crystal; symmetry; case; observed; method; remark; result
In₄AlPSb₄; R3m; on the lattice of Ga4AlPSb4; -; HISS; doubtful; calculated Eg^dir 0.575 eV
RbNaLi₂Te₂; P4mm; -; -; TASK; -; calculated Eg^dir 4.294 eV
R-Nb2O5; C2/m; -2% uniaxial strain along [010]; unstrained Nb2O5 (orthorhombic, Pbam): band gap = 3.5 eV; GW (G0W0@r2SCAN); -; calculated Eg^dir 4.458 eV
AlTaO4; I41md; -; -; GW (G0W0@HSE06); -; calculated Eg^dir 4.940 eV
Ag2NaInI4; P2/m; -; -; MVS; -; calculated Eg^dir 2.462 eV
PbCaF4; I41/amd; -; -; r2SCAN+rVV10+SOC; -; calculated Eg^dir 4.922 eV
MgSnPAs; I2₁2₁2₁; -; -; HSE12; -; calculated Eg^dir 1.930 eV
Sn₂Ge₂Se₃Te; Pm; +3% uniaxial strain along [010]; -; DD-RSH-CAM; -; calculated Eg^dir 0.923 eV
CsRbSe; P4/nmm; -; -; PBEsol+D3(BJ); -; calculated Eg^dir 1.695 eV
Hf3ZrSe8; P-3m1; at 4 GPa; -; hybrid DFT (HSE06); -; calculated Eg^dir 1.526 eV
Cd₂Hg₂ZnS₅; I4̄m2; -1% biaxial strain in the (001) plane; -; hybrid DFT (HSE06); -; "calculated Eg^dir 1.471 eV; elastic strain energy 0.873 meV per atom; avg. in-plane stress (+ = tension) -0.576 GPa"
Ti₂Sn₂Te₃SSe₄; P1; +2.4% shear strain between [010] and [001]; -; r2SCAN+SOC; -; calculated Eg^dir 0.589 eV
Ca₄N₂ClI; P6̄m2; -1% uniaxial strain along [11-20]; -; hybrid DFT (HSE06); -; "calculated Eg^dir 3.479 eV; elastic strain energy 0.749 meV per atom; uniaxial tensile stress (negative in compression) -1.159 GPa"
Li2O; P42/mnm; +1.5% uniaxial strain along [100], other dimensions held; -; PBEsol+D3(BJ); -; calculated Eg^dir 3.518 eV
LiO; P4₂/mnm; -3% biaxial strain in the (001) plane; unstrained LiO (P63/mmc): optical gap = 3.0 eV (powder, 295 K, UV/Vis diffuse reflectance); DFT (r2SCAN); -; calculated Eg^dir 4.100 eV
Cu4ZrS4; I-42m; +1.6% biaxial strain in the (110) plane, other dimensions held; -; HISS; -; calculated Eg^dir 3.358 eV
SrSnHgO₂I₂; Cm; -; -; DFT (PBEsol); -; calculated Eg^dir 2.018 eV
La₆Cu₂SiGeSe₁₄; P3; -3.6% uniaxial strain along [1-100]; -; r2SCAN0; -; calculated Eg^dir 3.348 eV
Rb₂CsKAg₄Te₄; C2/m; -; -; DSH; -; calculated Eg^dir 1.823 eV
LaCuSnS₃; P2₁/m; -; -; r2SCANh; -; calculated Eg^dir 2.321 eV
PbGe₃Si₂N₈; R3m; -; -; revPBE0+SOC; -; calculated Eg^dir 3.736 eV
Sr₂AuO₂I; R3̄m; -; -; PBEsol+D3(BJ); -; calculated Eg^dir 2.453 eV
GaAlBAs₃; P3m1; -1.5% biaxial strain in the (0001) plane; -; hybrid DFT (HSE06); -; calculated Eg^dir 1.168 eV
CaPbHf₂O₆; Imm2; -; -; DFT (PBEsol); -; calculated Eg^dir 3.436 eV